We ran DFT (PBE) on Be$_{4}$SeS$_{3}$ in No. 215 and found that its highest phonon frequency at q = 0 for the cell used in the calculation is 647.5 1/cm and its mixing energy relative to BeSe and BeS in the F$\bar{4}$3m structure is 12.36 meV atom⁻¹.
We ran PBE+D3(BJ) on ZnPTe3 in C2/m and found that its calculated lowest direct band-gap energy E$_{dir}$ is 0.381 eV.
We ran DFT (PBE) on a PtNi$_{2}$(100) slab in No. 71 (4.0 Å film) and found that its magnetization M is 0.69 μ_B/atom.
We ran DFT (PBEsol) on the (11-20) surface of HfZrC2 in R-3m (4.9 Å film) and found that its electronic density of states near the Fermi level (within about 0.2 eV) is 0.479 states/eV per atom.
When a hexagonal Y$_{2}$O$_{3}$(0001) slab in No. 164 (17.4 Å film) is calculated with optB88-vdW (remark: doubtful: it includes the strain energy of another functional's geometry), the surface formation energy is 1.02 J/m². In the lab, Y2O3 (cubic, Ia-3) shows a mean surface energy of 1.66 J/m² (surface enthalpy).
We ran DFT (PBEsol) on $\mathrm{Cd_{Zn}}$ in MgCu2-type ZrZn$_{2}$ (1 in 16) (remark: doubtful) and found that its electronic density of states near the Fermi level (within about 0.4 eV) is 0.950 states/eV per atom.
We ran MACE-MPA-0 (machine-learned potential) on $\mathrm{W_{Re}}$ in hcp Re in No. 194 (1 in 36) and found that its substitution energy is 0.48 eV.
When a wurtzite MgO(11$\bar{2}$0) slab (8.3 Å film) is calculated with DFT (LDA), the valence band maximum below the vacuum level is 5.74 eV. In the lab, MgO (Fm-3m) shows an ionisation energy of 9.1 eV (UPS).
When $\mathrm{Ge_{P}}$ in TlInP$_{2}$S$_{7}$ in No. 5 (1 in 6) is calculated with DFT (PBE), the substitution energy is 0.93 eV.
When a freestanding sheet of 1T-SnSSe (1 layer) is calculated with r2SCAN+rVV10 (remark: doubtful: it includes the strain energy of another functional's geometry), the enthalpy of formation is -0.45 eV per atom.
We ran DFT (r2SCAN) on Si$_{3}$C in No. 115 (under +1.2% of biaxial strain in the (001) plane) and found that its electronic density of states near the Fermi level (within about 0.4 eV) is 0.095 states/eV per atom.
When CaMgSi in No. 62 is calculated with DFT (PBEsol), the V/N is 22.3 Å³ per atom. In experiments on CaMgSi (Pnma), the volume is 22.68 Å³/atom (100 K, diffraction).
When an AgCuCl$_{2}$(11$\bar{2}$0) slab in No. 156 (7.9 Å film) is calculated with hybrid DFT (HSE06), the valence band maximum below the vacuum level is 6.61 eV.
We ran MACE-MPA-0 (machine-learned potential) on a freestanding sheet of HfTe$_{2}$ in No. 164 (1 layer) (remark: doubtful: it includes the strain energy of another functional's geometry) and found that its enthalpy of formation is -0.84 eV per atom.
We ran HSEsol on a Sc$_{4}$InN$_{5}$(100) slab in No. 12 (18.4 Å film) and found that its valence band maximum below the vacuum level is 3.69 eV.
When Bi1 K1 Rb2 in No. 216 is calculated with DFT (PBE) (remark: doubtful: the gap is so narrow that the bands may be inverted), the directionally averaged hole effective mass (harmonic mean) is 0.800 m₀.
When $\mathrm{Ti_{Al}}$ in GaAlAsSb in No. 156 (1 in 9) is calculated with PW91 (remark: doubtful: the moment doesn't fit the electron count, so bands are partly filled on this k-mesh), the net magnetic moment of the simulation cell (spin only) is 0.656 μ_B and the largest atomic spin magnetic moment is 0.463 μ_B.
When BaSrTi$_{2}$O$_{6}$ in No. 107 is calculated with RPBE, the V/N is 13.3 Å³ per atom.
We ran DFT (PBE) on a bcc Fe(001) slab in No. 229 (15.6 Å film) and found that its WF is 3.90 eV. As measured, it has a work function of 4.68 eV (bcc, single crystal, (001) face).
We ran MACE-MPA-0+D3(BJ) (machine-learned potential) on SiS$_{2}$ in No. 14 and found that its V/N is 23.2 Å³ per atom. When SiS2 (I-42d) is measured, the volume is 21.34 Å³/atom (diffraction).
When Ge$_{2}$Si$_{3}$ in No. 12 is calculated with DFT (PBE), the calculated band gap is 0.50 eV.
When SiC3O8 in C2 is calculated with DFT (PBEsol), the calculated band gap is 6.64 eV.
When InGa3Sb4 in P-43m is calculated with hybrid DFT (HSE06) (remark: doubtful: it includes the strain energy of another functional's geometry), the mixing energy relative to InSb and GaSb in the F$\bar{4}$3m structure is 14.44 meV atom⁻¹.
We ran MACE-MPA-0 (machine-learned potential) on As substituting for Se in a sheet of WSeTe (1 in 12) and found that its substitution energy is 0.64 eV.